DFT results

[PW91] FeNi4 (Immm): total magnetic moment per atom = 1.0 μ_B/atom; vs lab value: Fe0.2Ni0.8 (alloy, Fm-3m): saturation moment per atom = 1.03 μB (magnetisation)
[LDA] MoSeTe (Pmn21): electronic DOS in a window of about ±0.4 eV centered on the Fermi energy = 0.339 states/eV per atom